First-principles data

Formula & Symmetry & System & observed & Functional & Result \\
\hline
monoclinic Na$_{5}$Cl$_{3}$I$_{2}$ & C2/m, no. 12 & +0.5% biaxial strain in the (001) plane & - & PBE & d$_{max}$ from Na to its first coordination shell 3.273 Å; lattice strain perpendicular to the (001) planes -0.375 % \\
WC-type NbN & - & at 2.5 GPa & NbN (P-6m2) at ambient pressure: volume = 10.44 Å³/atom (diffraction) & LDA & cell volume per atom 10.4 A^3/atom \\
trigonal Pt$_{2}$VSe$_{4}$Te$_{2}$ & P$\bar{3}$m1, no. 164 & at 6 GPa & - & PBE+D3(BJ) & dilatation ΔV/V -7.245 % \\
monoclinic molybdenum ruthenium phosphide Mo$_{3}$Ru$_{3}$P$_{2}$ & Pm, no. 6 & - & - & PBE & DOS within ~0.2 eV of E$_{F}$ 0.730 states/eV per atom \\